{"compound": "Al₂CuRh", "space_group": "P4mm", "method": "MACE-MPA-0 (machine-learned potential)", "atomic volume [Å³ per atom]": 14}
{"compound": "PtNi3Si4", "space_group": "Pmc21", "system": "-2% uniaxial strain along [100]", "method": "PBE", "atomic volume [Å³ per atom]": 13}
{"compound": "TlF", "space_group": "Fm-3m", "measured": "TlF (Pma2): volume = 21.63 Å³/atom (diffraction)", "method": "r²SCAN+rVV10", "atomic volume [Å³ per atom]": 21}
{"compound": "CdYCsSe₃", "space_group": "Cmcm", "system": "-2% biaxial strain in the (010) plane", "measured": "unstrained CdYCsSe3 (Cmcm): volume = 30.91 Å³/atom (153 K, diffraction)", "method": "PET-OMAD-S (machine-learned potential)", "atomic volume [Å³ per atom]": 30}
{"compound": "AlCu₂Ru", "space_group": "Fm3̄m", "method": "LDA", "atomic volume [Å³ per atom]": 12}
{"compound": "hexagonal molybdenum ditelluride", "system": "+2% uniaxial strain along [11-20]", "measured": "unstrained MoTe2 (P63/mmc): volume = 24.96 Å³/atom (diffraction)", "method": "vdW-DF-cx", "atomic volume [Å³ per atom]": 26}
{"compound": "ZrNiCu", "space_group": "P-62m", "method": "PBEsol", "atomic volume [Å³ per atom]": 14}
{"compound": "nickel monosulfide (NiS)", "space_group": "P4₂/m", "measured": "NiS (R3m): volume = 13.96 Å³/atom (diffraction)", "method": "PET-OMAD-S (machine-learned potential)", "atomic volume [Å³ per atom]": 14}
{"compound": "W₂Ni", "space_group": "Fm3̄m", "method": "MACE-MPA-0 (machine-learned potential)", "atomic volume [Å³ per atom]": 16}
{"compound": "Ni₂Pd₂GeSi₃", "space_group": "Pm", "system": "-1.5% biaxial strain in the (001) plane", "method": "PET-OMat-S (machine-learned potential)", "atomic volume [Å³ per atom]": 14}
{"compound": "MoHfS₄", "space_group": "C2/m", "method": "rev-vdW-DF2", "atomic volume [Å³ per atom]": 19}
{"compound": "AlGaIn₂O₄", "space_group": "P3̄1m", "method": "MACE-MPA-0 (machine-learned potential)", "atomic volume [Å³ per atom]": 13}
{"compound": "GaPtRe₂", "space_group": "Pmmm", "method": "PBEsol", "atomic volume [Å³ per atom]": 15}
{"compound": "alpha-PbO2-type stannic oxide", "measured": "SnO2 (P42/mnm): volume = 11.91 Å³/atom (diffraction)", "method": "MACE-MPA-0 (machine-learned potential)", "atomic volume [Å³ per atom]": 12}
{"compound": "hexagonal YH3O3", "space_group": "P63/m", "measured": "volume = 8.59 Å³/atom (diffraction)", "method": "PET-OMat-S (machine-learned potential)", "atomic volume [Å³ per atom]": 9}
{"compound": "RbC8", "space_group": "Fddd", "system": "-1.2% uniaxial strain along [010]", "method": "PBE", "atomic volume [Å³ per atom]": 13}
{"compound": "Cd₃Zn₂Mg₃Se₈", "space_group": "Pm", "method": "r²SCAN", "atomic volume [Å³ per atom]": 26}
{"compound": "zinc germanium nitride (ZnGeN₂)", "space_group": "P6̄m2", "measured": "ZnGeN2 (Pna21): volume = 11.40 Å³/atom (diffraction)", "method": "PBE+D3(BJ)", "atomic volume [Å³ per atom]": 13}
{"compound": "alpha-titanium monoxide", "measured": "volume = 10.80 Å³/atom (diffraction)", "method": "SevenNet-l3i5 (machine-learned potential)", "atomic volume [Å³ per atom]": 11}
{"compound": "Al2PAs", "space_group": "R3m", "method": "PBEsol", "atomic volume [Å³ per atom]": 22}
{"compound": "rock-salt indium(III) nitride", "space_group": "Fm3̄m", "system": "at 6 GPa", "measured": "InN (P63mc) at ambient pressure: volume = 15.39 Å³/atom (diffraction)", "method": "PBE", "atomic volume [Å³ per atom]": 13}
{"compound": "Al₄In₂NSb₅", "space_group": "P3m1", "method": "MACE-MPA-0 (machine-learned potential)", "atomic volume [Å³ per atom]": 29}
{"compound": "AgGdS₂", "space_group": "R3m", "system": "-1.2% biaxial strain in the (0001) plane", "measured": "unstrained AgGdS2 (P21): volume = 22.65 Å³/atom (diffraction)", "method": "MACE-MPA-0 (machine-learned potential)", "atomic volume [Å³ per atom]": 26}
{"compound": "antifluorite lithia", "system": "at 1.5 GPa", "measured": "Li2O (Fm-3m) at ambient pressure: volume = 8.19 Å³/atom (diffraction)", "method": "r²SCAN", "atomic volume [Å³ per atom]": 8}